trigonal LaCuS2 in P3m1, under 2 GPa pressure; r2SCAN meta-GGA; relative volume change: -2.755 %
InGa2AlAs4 in P-4m2; PET-OMAD-S (machine-learned potential); volume per atom: 24 Å³/atom
TaZr2 in Cmmm, on the lattice of TaNb2; BLYP; density of states within about 0.2 eV of the Fermi energy: 1.491 states/eV per atom
tetragonal MnBeZn2O4 in I-42m, -1.6% uniaxial deformation along [110]; PET-OMat-S (machine-learned potential); strain energy E_s: 1.091 meV per atom; applied uniaxial stress (σ > 0 for tension): -1.976 GPa
monoclinic HfTeS4 in C2/m; HISS+SOC; calculated band gap E_g: 1.6 eV
TiMo3S6Te2 in P3m1, +3% biaxial strain in the (0001) plane; r2SCAN-L; density of states within about 0.4 eV of the Fermi energy: 0.241 states/eV per atom
MgCd2Zn2Se5 in R3m; DFT (PBEsol); Debye temperature from elastic constants: 216.8 K
monoclinic CaGaAlSe2S2 in P2_1, (010) in-plane biaxial strain of +1.6%; HSE06 hybrid DFT; calculated minimum direct energy gap: 2.419 eV
rhombohedral Hf2TiSe6 in R-3; HSE06+D3(BJ); bulk modulus: 45 GPa
orthorhombic Pt2Cu3Ag3 in Fmmm; EAM (force field); G_VRH: 49.53 GPa; E_Hill: 132.6 GPa; Γ-point frequency of the computational cell's topmost phonon branch: 234.8 cm⁻¹; ν_H: 0.339; longitudinal wave velocity of the polycrystalline aggregate: 3.936 km/s; polycrystalline shear wave velocity: 1.944 km/s
tetragonal ordered AlP0.6Sb0.4 in I-4m2; r2SCAN meta-GGA (remark: doubtful); m_e*: 0.49 mₑ
orthorhombic NbMo4Si in Amm2; DFT (PBEsol); heat of formation: -0.1 eV per atom
trigonal mercury(II) telluride in P3_221; PET-OMat-S+D3(BJ) (machine-learned potential); volume per atom: 30 Å³/atom; vs expt.: HgTe (F-43m): volume 33.70 Å³/atom (diffraction)
ZrRuN in P4/nmm; MACE-MPA-0 (machine-learned potential); wavenumber of the lowest-lying optical phonon at the Brillouin zone centre (negative if imaginary): 91.97 cm⁻¹
hexagonal magnesium dibromide in P6_3mc; rev-vdW-DF2; volume per atom: 27 Å³/atom
Ti3InO in Cmmm; DFT-LDA; density of states within about 0.2 eV of the Fermi energy: 0.702 states/eV per atom